Computed values

With SCAN+rVV10, we obtain for ordered Sc0.5In0.5N [Pmma] a cell volume per atom of 14.0 Å³/atom.

With PET-OMat-S (machine-learned potential), we obtain for NiAu2CuSn2 [Immm] a cell volume per atom of 18.2 Å³/atom.

Calculations on AgCd2GaTe4 [I-42m] (+0.5% biaxial strain in the (001) plane) with PET-OMAD-S (machine-learned potential) yield a cell volume per atom of 32.2 Å³/atom.

With PET-OMAD-S (machine-learned potential), we obtain for BaHgO2 [P63/mmc] a cell volume per atom of 23.5 Å³/atom. Experimentally, BaHgO2 (P6322) has a volume of 20.59 Å³/atom (diffraction).

Calculations on SnS2 [Pnnm] with HSE06 yield a cell volume per atom of 26.6 Å³/atom.

With HSE06, we obtain for PbSnSSe [R3m] a cell volume per atom of 26.9 Å³/atom.

Calculations on BaAu2P4 [Fddd] (-1% biaxial strain in the (010) plane) with r²SCAN yield a cell volume per atom of 23.1 Å³/atom. In the lab, unstrained BaAu2P4 (Fddd) shows a volume of 22.54 Å³/atom (293 K, diffraction).

With r²SCAN, we obtain for Sr2Fe2OS2Cl2 [I4/mmm] (-1% uniaxial strain along [001]) a cell volume per atom of 19.2 Å³/atom.

Calculations on ordered TiNiGe0.5Si0.5 [R3m] with LDA yield a cell volume per atom of 13.9 Å³/atom.

Calculations on ordered Sc0.4In0.2Al0.4N [R-3m] (at 8 GPa) with r²SCAN yield a cell volume per atom of 10.1 Å³/atom.

Calculations on Ir3Ga [Cmmm] with PET-MAD-S 1.6 (machine-learned potential) yield a cell volume per atom of 14.2 Å³/atom.

With HSE06, we obtain for CaSnS2 [P4/mmm] (+3% biaxial strain in the (001) plane) a cell volume per atom of 25.1 Å³/atom.

With PET-OMAD-S (machine-learned potential), we obtain for Al3PAsSb [Cm] (at 0.5 GPa) a cell volume per atom of 23.7 Å³/atom.

With r²SCAN, we obtain for ordered In0.5Al0.5P [P-4m2] (+1.5% biaxial strain in the (100) plane) a cell volume per atom of 23.5 Å³/atom.

With SevenNet-0 (machine-learned potential), we obtain for Ta5VCN5 [P3m1] a cell volume per atom of 10.8 Å³/atom.

With PBEsol, we obtain for Cu2ZnHfS4 [I-42m] a cell volume per atom of 19.2 Å³/atom.

With LDA, we obtain for Al2B4N5As [R3] a cell volume per atom of 8.9 Å³/atom.

With PET-OMat-S (machine-learned potential), we obtain for CdSnAs2 [P-4m2] (-1.2% biaxial strain in the (001) plane) a cell volume per atom of 29.3 Å³/atom.

With HSE06, we obtain for AgSn3 [R-3m] a cell volume per atom of 25.8 Å³/atom.

With HSE06, we obtain for FeSi2 [Fm-3m] (-1% biaxial strain in the (111) plane) a cell volume per atom of 12.5 Å³/atom. As measured, unstrained FeSi2 (P4/mmm) has a volume of 12.88 Å³/atom (diffraction).

Calculations on Ti4ZnC2P [P-6m2] with HSE06 yield a cell volume per atom of 13.1 Å³/atom.

Calculations on CdSe [P42/mnm] with HSE06 yield a cell volume per atom of 30.5 Å³/atom. Measurements on CdSe (P63mc) find a volume of 28.05 Å³/atom (diffraction).

Calculations on GaAlBP3 [P3m1] (at 4 GPa) with r²SCAN yield a cell volume per atom of 16.8 Å³/atom.

Calculations on hexagonal ZnS with SG4 yield a cell volume per atom of 19.2 Å³/atom. When ZnS (P63mc) is measured, the volume is 19.81 Å³/atom (diffraction).